Relaxed structures from a DFT study of interstitial Ru in Sc2O3 (Ia-3)

They can include metastable forms and reference structures, such as a clean host or a free molecule. Learned potentials proposed many of the starting structures, and made any amorphous part.

A periodic cell (O48RuSc32, charge +3, net moment 1 μB), relaxed in DD-RSH-CAM:
81
Lattice="0 0 -9.8336 0 9.8336 0 9.8336 0 0" pbc="T T T"
O 3.532 1.297 -8.895
O 6.281 3.63 -8.914
O 1.407 6.204 -8.885
O 8.327 8.511 -8.765
O 8.886 1.406 -8.544
O 0.948 3.54 -8.534
O 3.632 3.99 -8.464
O 5.984 6.422 -8.511
O 3.936 8.443 -8.547
O 1.285 8.913 -8.468
O 6.201 0.979 -8.445
O 8.511 5.982 -8.325
Sc 4.878 2.454 -7.733
Sc 0.2 7.375 -7.717
Sc 2.794 0.033 -7.383
Sc 7.716 0.2 -7.373
Sc 7.032 4.714 -7.376
Sc 2.122 4.881 -7.366
Ru 7.375 7.374 -7.374
Sc 0.038 2.462 -7.015
Sc 4.715 7.372 -7.032
O 6.238 8.765 -6.424
O 1.284 0.924 -6.285
O 8.547 3.936 -6.304
O 3.631 5.835 -6.281
O 3.968 1.375 -6.215
O 5.864 3.508 -6.204
O 0.979 6.305 -6.201
O 8.766 8.327 -6.238
O 6.423 6.237 -5.984
O 1.385 3.618 -5.854
O 3.508 8.544 -5.864
O 8.469 1.284 -5.835
Sc 0.02 0.02 -4.872
Sc 4.874 0.019 -4.895
Sc 2.457 2.107 -4.913
Sc 7.383 2.793 -4.883
Sc 0.006 4.909 -4.909
Sc 4.895 4.873 -4.897
Sc 2.455 7.014 -4.877
Sc 7.374 7.716 -4.716
O 6.286 1.283 -3.992
O 3.548 3.621 -3.979
O 1.376 8.533 -3.968
O 8.444 6.201 -3.936
O 0.936 1.368 -3.621
O 8.895 3.53 -3.619
O 3.992 6.285 -3.631
O 5.837 8.468 -3.631
O 3.622 0.935 -3.547
O 6.215 3.968 -3.54
O 1.298 5.855 -3.531
O 8.544 8.884 -3.508
Sc 4.915 2.455 -2.809
Sc 0.033 7.366 -2.793
Sc 2.106 0.002 -2.457
Sc 7.015 0.039 -2.453
Sc 2.808 4.913 -2.459
Sc 7.735 4.876 -2.461
Sc 0.002 2.459 -2.106
Sc 4.882 7.383 -2.122
O 8.535 0.947 -1.375
O 1.294 3.98 -1.368
O 6.205 5.864 -1.407
O 3.618 8.894 -1.385
O 5.854 1.385 -1.296
O 3.98 3.547 -1.294
O 8.913 6.28 -1.285
O 0.924 8.463 -1.284
O 6.306 8.547 -0.979
O 1.369 1.294 -0.936
O 8.463 3.631 -0.923
O 3.541 6.214 -0.948
Sc 7.376 7.032 -0.2
Sc 0.021 0.042 -0.02
Sc 4.91 0.004 -0.006
Sc 7.367 2.12 -0.032
Sc 2.459 2.808 -0.002
Sc 0.042 4.896 -0.02
Sc 4.897 4.895 -0.042
Sc 2.462 7.733 -0.039

A periodic cell (O48RuSc32, charge +2), relaxed in DD-RSH-CAM:
81
Lattice="0 0 -9.8336 0 9.8336 0 9.8336 0 0" pbc="T T T"
O 3.533 1.296 -8.894
O 6.284 3.618 -8.907
O 1.406 6.206 -8.887
O 8.391 8.516 -8.8
O 8.887 1.405 -8.543
O 0.945 3.541 -8.535
O 3.63 3.986 -8.459
O 5.949 6.357 -8.516
O 3.947 8.446 -8.546
O 1.297 8.906 -8.465
O 6.202 0.968 -8.447
O 8.516 5.949 -8.39
Sc 4.886 2.453 -7.733
Sc 0.159 7.373 -7.72
Sc 2.797 0.026 -7.381
Sc 7.72 0.159 -7.375
Sc 7.029 4.756 -7.374
Sc 2.117 4.889 -7.368
Ru 7.375 7.374 -7.374
Sc 0.03 2.462 -7.016
Sc 4.756 7.375 -7.029
O 6.233 8.8 -6.358
O 1.286 0.928 -6.29
O 8.547 3.947 -6.302
O 3.619 5.841 -6.284
O 3.971 1.373 -6.214
O 5.862 3.509 -6.206
O 0.968 6.302 -6.202
O 8.8 8.392 -6.233
O 1.384 3.618 -5.855
O 6.358 6.232 -5.949
O 3.51 8.543 -5.863
O 8.466 1.296 -5.842
Sc 0.008 0.007 -4.893
Sc 4.894 0.007 -4.907
Sc 2.458 2.103 -4.915
Sc 7.382 2.798 -4.89
Sc 0.001 4.915 -4.914
Sc 4.908 4.894 -4.909
Sc 2.454 7.015 -4.886
Sc 7.376 7.719 -4.757
O 6.291 1.286 -3.988
O 3.547 3.621 -3.979
O 1.375 8.534 -3.971
O 8.447 6.202 -3.947
O 0.936 1.37 -3.622
O 8.895 3.531 -3.619
O 3.988 6.29 -3.629
O 5.843 8.465 -3.619
O 3.623 0.936 -3.546
O 6.215 3.971 -3.541
O 1.298 5.854 -3.532
O 8.543 8.886 -3.509
Sc 4.916 2.457 -2.812
Sc 0.026 7.367 -2.799
Sc 2.104 0 -2.459
Sc 7.015 0.03 -2.452
Sc 2.812 4.914 -2.458
Sc 7.734 4.885 -2.462
Sc 0 2.457 -2.103
Sc 4.89 7.382 -2.118
O 8.535 0.943 -1.374
O 1.294 3.98 -1.369
O 6.206 5.862 -1.406
O 3.618 8.894 -1.384
O 5.854 1.384 -1.296
O 3.98 3.546 -1.293
O 8.907 6.284 -1.297
O 0.928 8.458 -1.286
O 6.303 8.546 -0.968
O 1.37 1.292 -0.937
O 8.458 3.629 -0.928
O 3.542 6.214 -0.944
Sc 7.374 7.028 -0.158
Sc 0.009 0.022 -0.007
Sc 4.915 -0.001 -0.002
Sc 7.368 2.117 -0.025
Sc 2.457 2.811 -0.001
Sc 0.021 4.908 -0.008
Sc 4.909 4.907 -0.022
Sc 2.463 7.733 -0.03

A periodic cell (O48RuSc32, charge +1, net moment 1 μB), relaxed in DD-RSH-CAM:
81
Lattice="0 0 -9.8336 0 9.8336 0 9.8336 0 0" pbc="T T T"
Sc 0.005 0.008 -9.832
Sc 9.832 4.921 -9.832
Sc 4.922 9.823 -9.828
O 3.534 1.286 -8.896
O 6.274 3.578 -8.918
O 1.391 6.214 -8.882
O 8.434 8.524 -8.813
O 5.772 6.211 -8.582
O 8.9 1.407 -8.537
O 0.932 3.549 -8.535
O 3.609 3.956 -8.458
O 3.952 8.447 -8.549
O 1.309 8.91 -8.461
O 6.215 0.943 -8.444
O 8.485 5.909 -8.437
Sc 4.893 2.435 -7.739
Sc 0.129 7.4 -7.696
Sc 2.806 0.017 -7.375
Sc 7.758 0.14 -7.352
Sc 6.991 4.774 -7.397
Sc 2.11 4.897 -7.374
Ru 7.375 7.374 -7.374
Sc 4.787 7.347 -7.053
Sc 0.023 2.48 -7.01
O 1.307 0.959 -6.292
O 8.534 3.972 -6.304
O 3.607 5.837 -6.288
O 6.264 8.839 -6.311
O 3.984 1.365 -6.214
O 5.85 3.507 -6.211
O 0.963 6.301 -6.2
O 8.977 8.538 -6.166
O 1.382 3.629 -5.853
O 6.316 6.224 -5.936
O 3.525 8.534 -5.867
O 8.476 1.336 -5.832
Sc 0.027 0.031 -4.887
Sc 2.47 2.108 -4.915
Sc 7.379 2.813 -4.899
Sc 4.911 4.907 -4.917
Sc 9.828 4.924 -4.921
Sc 2.454 7.023 -4.894
Sc 4.917 9.827 -4.917
Sc 7.415 7.746 -4.794
O 6.304 1.285 -3.982
O 3.549 3.623 -3.99
O 8.453 6.213 -3.957
O 1.4 8.546 -3.948
O 0.97 1.408 -3.602
O 8.894 3.539 -3.619
O 3.979 6.293 -3.636
O 5.86 8.456 -3.616
O 3.638 0.93 -3.546
O 6.213 3.972 -3.543
O 1.293 5.86 -3.532
O 8.554 8.896 -3.491
Sc 4.916 2.451 -2.818
Sc 0.024 7.378 -2.792
Sc 2.114 0.011 -2.452
Sc 2.801 4.904 -2.465
Sc 7.731 4.899 -2.467
Sc 7.018 0.016 -2.448
Sc 0 2.464 -2.096
Sc 4.892 7.371 -2.124
O 8.537 0.942 -1.372
O 1.278 3.985 -1.369
O 6.195 5.852 -1.425
O 3.622 8.889 -1.384
O 5.856 1.376 -1.296
O 3.946 3.508 -1.314
O 8.89 6.293 -1.3
O 0.937 8.455 -1.28
O 3.517 6.201 -0.967
O 6.297 8.535 -0.959
O 1.367 1.292 -0.925
O 8.445 3.629 -0.933
Sc 7.334 7.002 -0.122
Sc 7.371 2.102 -0.016
Sc 2.446 2.806 0
Sc 4.89 4.883 -0.028
Sc 2.463 7.725 -0.022

A periodic cell (O48RuSc32), relaxed in DD-RSH-CAM:
81
Lattice="0 0 -9.8336 0 9.8336 0 9.8336 0 0" pbc="T T T"
Sc 2.475 2.831 -9.827
Sc 4.946 4.928 -9.803
Sc 4.935 9.82 -9.821
O 8.654 8.628 -9.191
O 3.549 1.301 -8.892
O 6.311 3.623 -8.865
O 1.41 6.217 -8.913
O 8.912 1.433 -8.575
O 6.224 0.961 -8.462
O 0.937 3.546 -8.536
O 3.994 8.441 -8.518
O 1.369 8.932 -8.488
O 3.631 3.983 -8.433
O 8.525 5.955 -8.448
O 5.893 6.295 -8.431
Sc 0.112 7.419 -7.805
Sc 4.916 2.456 -7.729
Sc 7.768 0.069 -7.485
Sc 2.831 0.007 -7.378
Sc 2.086 4.908 -7.372
Ru 7.378 7.379 -7.38
Sc 6.981 4.857 -7.257
Sc 0.002 2.463 -7.02
Sc 4.81 7.327 -6.942
O 1.285 0.932 -6.316
O 8.525 3.957 -6.287
O 3.547 5.814 -6.262
O 8.862 8.459 -6.322
O 6.228 8.796 -6.304
O 3.979 1.369 -6.213
O 5.838 3.484 -6.172
O 0.923 6.308 -6.23
O 8.439 1.294 -5.883
O 1.369 3.613 -5.858
O 3.509 8.531 -5.837
O 6.086 6.122 -5.546
Sc 2.441 2.082 -4.922
Sc 7.359 2.779 -4.887
Sc 4.819 4.842 -4.855
Sc 9.815 4.926 -4.928
Sc 2.421 7.002 -4.898
Sc 4.923 9.817 -4.913
Sc 9.804 9.818 -4.944
Sc 7.311 7.632 -4.829
O 6.295 1.266 -3.972
O 1.354 8.532 -4.009
O 3.452 3.57 -3.889
O 8.455 6.186 -3.949
O 0.923 1.362 -3.659
O 3.627 0.908 -3.559
O 8.88 3.53 -3.627
O 3.908 6.285 -3.577
O 5.829 8.458 -3.602
O 6.181 3.911 -3.479
O 1.271 5.849 -3.536
O 8.527 8.87 -3.548
Sc 4.895 2.434 -2.777
Sc 0.008 7.378 -2.811
Sc 7.038 0.009 -2.461
Sc 7.711 4.903 -2.457
Sc 2.12 9.823 -2.494
Sc 2.794 4.924 -2.42
Sc 0.02 2.478 -2.136
Sc 4.906 7.37 -2.108
O 8.567 1.001 -1.435
O 1.288 4.005 -1.355
O 6.221 5.877 -1.37
O 3.644 8.899 -1.38
O 5.869 1.383 -1.287
O 3.993 3.552 -1.255
O 8.919 6.29 -1.317
O 1.003 8.461 -1.337
O 1.462 1.343 -1.023
O 6.295 8.559 -0.97
O 8.455 3.648 -0.944
O 3.564 6.215 -0.906
Sc 0.092 0.069 -0.061
Sc 7.436 7.108 -0.096
Sc 7.389 2.136 -0.027
Sc 9.826 4.931 -0.001
Sc 2.498 7.746 -0.018

A periodic cell (O48RuSc32, charge +1, atomic moments summing to 1 μB), relaxed in r2SCAN with forces of up to 0.21 eV/Å left:
81
Lattice="0 0 -9.8336 0 9.8336 0 9.8336 0 0" pbc="T T T"
Sc 4.919 9.83 -9.829
Sc 9.828 9.832 -9.82
O 3.524 1.287 -8.897
O 6.292 3.609 -8.924
O 1.448 6.184 -8.906
O 8.428 8.495 -8.832
O 0.968 3.505 -8.558
O 8.892 1.414 -8.543
O 8.589 5.766 -8.527
O 5.935 6.327 -8.526
O 3.96 8.445 -8.547
O 6.189 0.959 -8.444
O 3.642 3.987 -8.447
O 1.299 8.899 -8.445
Sc 4.892 2.454 -7.725
Sc 0.134 7.325 -7.747
Sc 2.795 0.029 -7.372
Sc 7.056 4.771 -7.4
Sc 2.124 4.888 -7.375
Ru 7.376 7.376 -7.373
Sc 7.695 0.147 -7.349
Sc 0.028 2.464 -7.024
Sc 4.784 7.427 -7.002
O 1.276 0.931 -6.302
O 8.562 3.958 -6.305
O 3.619 5.853 -6.302
O 3.951 1.414 -6.192
O 5.861 3.505 -6.204
O 0.959 6.306 -6.201
O 8.818 8.425 -6.222
O 6.162 8.986 -6.22
O 1.396 3.63 -5.85
O 6.322 6.256 -5.915
O 8.46 1.308 -5.825
O 3.471 8.566 -5.841
Sc 4.88 0.028 -4.88
Sc 2.448 2.117 -4.902
Sc 7.379 2.806 -4.898
Sc 4.923 4.918 -4.928
Sc 9.833 4.921 -4.92
Sc 2.454 7.017 -4.893
Sc -0.001 9.832 -4.911
Sc 7.349 7.76 -4.764
O 6.301 1.303 -3.962
O 3.541 3.646 -3.994
O 8.435 6.208 -3.979
O 1.389 8.544 -3.975
O 0.916 1.373 -3.63
O 8.906 3.521 -3.633
O 3.996 6.311 -3.634
O 5.818 8.473 -3.578
O 3.605 0.977 -3.489
O 6.211 3.991 -3.539
O 1.295 5.848 -3.525
O 8.546 8.908 -3.49
Sc 4.92 2.475 -2.805
Sc 0.02 7.372 -2.818
Sc 2.822 4.916 -2.465
Sc 7.743 4.89 -2.477
Sc 2.095 0.004 -2.449
Sc 7.008 0.028 -2.436
Sc 9.831 2.441 -2.11
Sc 4.897 7.38 -2.097
O 8.541 0.926 -1.375
O 1.312 3.941 -1.423
O 6.205 5.843 -1.425
O 3.622 8.902 -1.39
O 5.845 1.397 -1.281
O 4.002 3.545 -1.285
O 8.934 6.279 -1.338
O 0.922 8.44 -1.281
O 8.451 3.613 -0.952
O 1.376 1.272 -0.919
O 3.529 6.207 -0.939
O 6.317 8.542 -0.936
Sc 7.403 6.991 -0.151
Sc 7.373 2.11 -0.016
Sc 2.472 2.798 -0.012
Sc 0.036 4.892 -0.035
Sc 4.92 4.92 -0.003
Sc 2.463 7.736 -0.021

A periodic cell (O48RuSc32, charge +1, atomic moments summing to 1 μB), relaxed in r2SCAN with forces of up to 0.21 eV/Å left:
81
Lattice="0 0 -9.8336 0 9.8336 0 9.8336 0 0" pbc="T T T"
Sc 4.92 -0.001 -9.83
Sc 0.002 4.921 -9.83
Sc 4.927 4.922 -9.832
O 8.527 8.59 -8.984
O 3.525 1.296 -8.901
O 6.302 3.619 -8.898
O 1.425 6.206 -8.906
O 8.907 1.448 -8.567
O 0.938 3.531 -8.542
O 5.914 6.321 -8.496
O 3.98 8.434 -8.543
O 1.338 8.934 -8.471
O 6.202 0.959 -8.445
O 3.634 3.997 -8.437
O 8.524 5.936 -8.421
Sc 0.152 7.405 -7.759
Sc 4.894 2.454 -7.734
Sc 2.819 0.02 -7.379
Sc 7.748 0.134 -7.424
Sc 2.096 4.898 -7.369
Ru 7.373 7.376 -7.374
Sc 7.001 4.785 -7.324
Sc 0.02 2.463 -7.015
Sc 4.764 7.348 -6.991
O 1.281 0.921 -6.312
O 8.546 3.96 -6.305
O 3.578 5.817 -6.278
O 8.834 8.43 -6.254
O 6.224 8.816 -6.327
O 3.976 1.387 -6.206
O 5.84 3.471 -6.183
O 0.935 6.318 -6.208
O 8.445 1.3 -5.851
O 1.39 3.622 -5.849
O 6.22 6.161 -5.764
O 3.491 8.544 -5.843
Sc 2.45 2.095 -4.915
Sc 7.372 2.795 -4.888
Sc 4.88 4.88 -4.888
Sc 9.829 4.919 -4.92
Sc 2.436 7.008 -4.888
Sc 4.912 9.832 -4.919
Sc 9.821 9.829 -4.918
Sc 7.35 7.694 -4.77
O 6.303 1.275 -3.986
O 8.444 6.189 -3.957
O 1.377 8.541 -3.992
O 3.489 3.604 -3.941
O 0.92 1.377 -3.645
O 8.898 3.523 -3.63
O 3.962 6.301 -3.613
O 5.826 8.46 -3.609
O 3.631 0.916 -3.544
O 6.192 3.951 -3.502
O 1.282 5.845 -3.521
O 8.544 8.892 -3.503
Sc 4.902 2.447 -2.8
Sc 0.017 7.373 -2.807
Sc 2.11 -0.001 -2.476
Sc 7.024 0.028 -2.453
Sc 7.724 4.892 -2.463
Sc 2.805 4.919 -2.442
Sc 0.013 2.473 -2.119
Sc 4.897 7.379 -2.111
O 8.558 0.968 -1.412
O 1.284 4.002 -1.371
O 6.203 5.861 -1.412
O 3.632 8.907 -1.395
O 5.85 1.397 -1.287
O 3.993 3.54 -1.271
O 8.923 6.292 -1.308
O 0.952 8.452 -1.303
O 1.424 1.314 -0.975
O 6.304 8.562 -0.96
O 8.446 3.643 -0.93
O 3.538 6.21 -0.925
Sc 7.4 7.057 -0.146
Sc 0.035 0.036 -0.025
Sc 7.376 2.124 -0.029
Sc 2.465 2.823 0.001
Sc 2.477 7.744 -0.027
